Benchmark for C6H6N2O4S (Cc)

Volume: calculated: HSE06+D3 10.14 Å³/atom; r2SCAN+D3(BJ) 9.972 Å³/atom; PET-MAD-S 1.6+D3(BJ) (machine-learned potential) 9.953 Å³/atom; r2SCAN+D4 10.04 Å³/atom; rVV10 10.06 Å³/atom; SevenNet-0+D3(BJ) (machine-learned potential) 10.33 Å³/atom | measured: 10.65 Å³/atom (291 K, diffraction)